[a hybrid's calculation of manganese's light (HSE06 ΔSCF on r2SCAN+U's structure, scaled to measurement)] rock-salt magnesium selenide [Fm-3m]: Mn²⁺ emission energy = 1.93 eV
[a hybrid's calculation of manganese's light (HSE06 ΔSCF on r2SCAN+U's structure, scaled to measurement)] ZnZr(PO4)2 [I-4m2]: Mn²⁺ emission energy = 2.44 eV
[a hybrid's calculation of manganese's light (HSE06 ΔSCF on r2SCAN+U's structure, scaled to measurement)] calcium tin oxide [R-3]: Mn²⁺ emission energy = 2.25 eV
[a hybrid's calculation of manganese's light (HSE06 ΔSCF on r2SCAN+U's structure, scaled to measurement)] Ca3Ag3Mg4F17 [Pmc2_1], ion: Mn2+: Mn²⁺ emission energy = 2.44 eV
[a hybrid's calculation of manganese's light (HSE06 ΔSCF on r2SCAN+U's structure, scaled to measurement)] MgAu2I4 [P2/m], ion: Mn2+: Mn²⁺ emission energy = 1.76 eV
[a hybrid's calculation of manganese's light (HSE06 ΔSCF on r2SCAN+U's structure, scaled to measurement)] Li3Zn2SbO6 [C2/m]: Mn²⁺ emission energy = 1.42 eV
[a hybrid's calculation of manganese's light (HSE06 ΔSCF on r2SCAN+U's structure, scaled to measurement)] CaLa2SnO6 [R-3]: Mn²⁺ emission energy = 1.98 eV
[a hybrid's calculation of manganese's light (HSE06 ΔSCF on r2SCAN+U's structure, scaled to measurement)] orthorhombic calcium hafnate: Mn²⁺ emission energy = 1.98 eV